PET-MAD-S 1.6 (machine-learned potential) predicts that GeSi<sub>2</sub>Sn<sub>3</sub> (P-1) has a formation energy per atom of 0.11 eV atom⁻¹.
r2SCAN predicts that AgAl<sub>4</sub>Ni<sub>2</sub>Rh (P4/mmm) has a mean density of states in a window of roughly ±0.2 eV centred on E<sub>F</sub> of 0.429 states/eV per atom.
PET-OMAD-S (machine-learned potential) gives KRhSe<sub>2</sub> (R3m) (biaxially strained by +3% in the (0001) plane, cell otherwise fixed) (remark: without LO-TO splitting) a maximum zone-center phonon frequency (no LO-TO splitting) of 222 cm^-1.
HSE06 predicts that Au<sub>2</sub>Pd<sub>3</sub>Zr (Cmmm) (+2% biaxial strain parallel to (001)) has a V/N of 16.8 A^3/atom.
HSE06 gives As<sub>2</sub>Bi<sub>4</sub>SSe<sub>3</sub> (Cm) (remark: doubtful: it includes the strain energy of another functional's geometry) a mixing enthalpy with respect to C2/m Bi<sub>2</sub>AsS<sub>2</sub> and C2/m Bi<sub>2</sub>AsSe<sub>2</sub> of 0.589 meV atom⁻¹.
HISS gives NiPdSr (Imma) a mean density of states in a window of roughly ±0.2 eV centred on E<sub>F</sub> of 0.268 states/eV per atom.
LAK gives CuGeIn (F-43m) (remark: doubtful: it includes the strain energy of another functional's geometry) a formation energy per atom of 0.21 eV atom⁻¹.
SCAN+rVV10 gives GaInO<sub>8</sub>V<sub>2</sub> (C2/m) (remark: doubtful) an electron band mass of 2.79 m_e.
PBEsol gives molybdenum disilicide (P4/mmm) (remark: without LO-TO splitting) a maximum zone-center phonon frequency (no LO-TO splitting) of 454 cm^-1. In the lab, MoSi2 (I4/mmm) shows a highest zone-centre phonon of 440 cm⁻¹ (Raman scattering).
PBEsol gives AlInMgTe<sub>4</sub> (I-4) (remark: without LO-TO splitting) a maximum zone-center phonon frequency (no LO-TO splitting) of 312 cm^-1.
PBEsol predicts that LiHfIrGe (F-43m) (+4.5% shear strain between [001] and [110]) has a strain energy of 10.26 meV atom⁻¹ and a shear component of the stress tensor of 4.923 GPa.
r2SCAN+rVV10 predicts that Hg<sub>4</sub>MgSe<sub>4</sub>Te (Imm2) has a V/N of 29.6 A^3/atom.